{"compound": "zinc-blende ZnS", "space_group": "F-43m", "system": "+2.25% shear strain between [001] and [110]", "method": "PBEsol", "⟨dNN⟩ [angstrom]": 2.311, "shortest bond length from S to its first coordination sphere [angstrom]": 2.311, "distance from sulfur to the furthest atom in its first coordination sphere [angstrom]": 2.323}
{"compound": "ordered MoAs0.5Sb0.5", "space_group": "P-6m2", "method": "r2SCAN", "bulk elastic modulus [GPa]": 172}
{"compound": "rock salt NaI", "method": "HSE06", "theoretical bandgap [eV]": 4.77, "observed": "band gap 5.9 eV"}
{"compound": "InPS4", "space_group": "I-4", "method": "PET-MAD-S 1.6 (machine-learned potential)", "volume per atom [Å³/atom]": 25.2, "observed": "volume 23.87 Å³/atom (diffraction)"}
{"compound": "MAX-phase Ta2GaC", "method": "PBEsol", "theoretical density [g/cm³]": 13.18, "⟨dNN⟩ [angstrom]": 2.322, "unit-cell parameter a [angstrom]": 3.095, "c-axis lattice parameter [angstrom]": 13.48, "average distance from the Ta site to its 3 nearest neighbors [angstrom]": 2.165, "observed": "density 13.01 g/cm³ (X-ray diffraction), a = 3.1, c = 13.57 Å (MAX phase)"}
{"compound": "Ta2WN3", "space_group": "P-6", "method": "PBEsol", "ΔHf [eV atom⁻¹]": -0.92}
{"compound": "MAX-phase Ti2CGe", "system": "uniaxial [0001] strain of -1.5%", "method": "PBEsol", "electron-phonon resistivity at 300 K [μΩ·cm]": 16.0, "observed": "unstrained Ti2CGe (211 MAX phase, P63/mmc): resistivity 30 μΩ cm (300 K)"}
{"compound": "L12 ScAl3", "space_group": "Pm-3m", "method": "r2SCAN", "D(E) averaged from about 0.4 eV below to about 0.4 eV above EF [states/eV per atom]": 0.301}
{"compound": "RbN3", "space_group": "P4/mmm", "method": "PET-MAD-S 1.6 (machine-learned potential)", "ΔHf [eV atom⁻¹]": -0.22, "observed": "RbN3 (I4/mcm): formation enthalpy -0.29 kJ/mol"}
{"compound": "SrMgO2", "space_group": "P4/mmm", "method": "PET-OMAD-S+D3(BJ) (machine-learned potential)", "volume per atom [Å³/atom]": 13.4}
{"compound": "TaAs2", "space_group": "I4/mmm", "method": "r2SCAN", "D(E) averaged from about 0.2 eV below to about 0.2 eV above EF [states/eV per atom]": 0.427, "Fermi-surface average of vF [10⁵ m/s]": 9.304, "G_VRH [GPa]": 86.74, "E_Hill [GPa]": 218.8, "C11 [GPa]": 268.8, "C12 [GPa]": 111.5}
{"compound": "HfNbCN", "space_group": "P3m1", "method": "SevenNet-l3i5 (machine-learned potential)", "C44 [GPa]": 125.3, "νH": 0.303, "longitudinal sound velocity vl (polycrystalline) [km s⁻¹]": 6.710, "transverse sound velocity vt of the polycrystalline aggregate [km s⁻¹]": 3.566, "Debye temperature (elastic) [K]": 522.0}
{"compound": "zinc blende Si0.5Ge0.5", "space_group": "F-43m", "system": "biaxially strained by -0.8% in the (001) plane", "method": "GFN1-xTB (tight binding)", "theoretical smallest direct gap [eV]": 1.842}
{"compound": "ScInGaN3", "space_group": "P3m1", "method": "PBEsol", "remark": "without LO-TO splitting", "highest phonon wavenumber at q = 0 (without LO–TO splitting) [cm-1]": 619}
{"compound": "AlB2-type LuB2", "space_group": "P6/mmm", "method": "PET-MAD-S 1.6 (machine-learned potential)", "volume per atom [Å³/atom]": 11.0, "observed": "volume 11.26 Å³/atom (diffraction)"}
{"compound": "LaAuGe", "space_group": "P63mc", "method": "PBEsol", "volume per atom [Å³/atom]": 23.0, "observed": "volume 23.45 Å³/atom (diffraction)"}